First-principles data

Calculations on Ni1 Si1 [Pmmn] (+1.2% axial strain in the [010] direction) with r²SCAN (remark: without LO-TO splitting) yield a maximum zone-center phonon frequency (no LO-TO splitting) of 421 1/cm. Experiment gives Ni1 Si1 (Pnma) a highest zone-centre phonon of 398 cm⁻¹ (film, Raman scattering at room temperature).
Calculations on PbFCl-type SrFCl with PW91 yield an effective mass of electrons of 0.57 m0.
With PET-OMat-S (machine-learned potential), we obtain for In1 La1 Ni2 O6 [R3] an elastic modulus C44 of 52.55 GPa, a VRH Poisson's ratio of 0.309, a polycrystalline longitudinal sound velocity of 5.300 km/s, a polycrystalline transverse sound velocity of 2.788 km/s and a Debye temperature ΘD from the average sound velocity of 411.1 K.
With PBE, we obtain for Au2 Ge1 S4 Zn1 [I-42m] a volume per atom of 22 Å³ per atom.
With SevenNet-l3i5 (machine-learned potential), we obtain for L10 NiCu a volume per atom of 11 Å³ per atom.
With PBEsol, we obtain for rutile TiO2 [P4_2/mnm] ((001) in-plane biaxial strain of +1.5%) a strain energy Es of 4.702 meV atom⁻¹ and a mean in-plane stress (negative in compression) of 5.231 GPa.
Calculations on Cd1 Hg1 Mg2 Te4 [Cm] (under biaxial strain of +2% in the (010) plane, other dimensions fixed) with PBE yield a direction-averaged hole mass mh (harmonic mean) of 0.212 m0, a strain energy Es of 6.394 meV atom⁻¹ and a mean in-plane stress (negative in compression) of 1.437 GPa.
Calculations on Pb2ZrHfO6 [P4/mmm] with PBE yield a lowest zone-center optical phonon frequency (negative if imaginary) of -134.9 1/cm.
Calculations on rubidium-intercalated graphite (RbC8) (+2.4% axial strain in the [010] direction) with PET-OMAD-S (machine-learned potential) yield a volume per atom of 13 Å³ per atom.
Calculations on Co1 Ge1 Li2 O4 [P2/m] (-1% axial strain in the [010] direction) with PET-OMat-S (machine-learned potential) yield a volume per atom of 9 Å³ per atom.
With r2SCAN+D3(BJ), we obtain for Cd1 P1 Se3 [R-3] ((0001) in-plane biaxial strain of -2%) a strain energy Es of 7.541 meV atom⁻¹ and a mean in-plane stress (negative in compression) of -2.393 GPa.
Calculations on V2S5 [I4/mmm] with r²SCAN (remark: doubtful: it includes the strain energy of another functional's geometry) yield a relative energy E_rel (reference: Cmmm structure) of 135.5 meV atom⁻¹.
Calculations on Fe1 Li3 Mn4 O8 [P-1] with PBE+U yield a total magnetic moment per atom of 0.2 Bohr magnetons per atom.
Calculations on O4 Si1 W1 [F-43m] with PBE yield a D_calc of 3.377 g/cc, a nearest-neighbor distance averaged over all atoms of 1.674 Å, a unit-cell edge length a of 8.157 Å and an average nearest-neighbor distance at the 4-coordinate W site of 1.904 Å.
With LDA, we obtain for Nb1 S4 Sn1 [P2/m] (at 1 GPa) a volume per atom of 20 Å³ per atom.
With SevenNet-0 (machine-learned potential), we obtain for Al2 K2 O3 S1 [R-3m] (remark: without LO-TO splitting) a maximum zone-center phonon frequency (no LO-TO splitting) of 971 1/cm.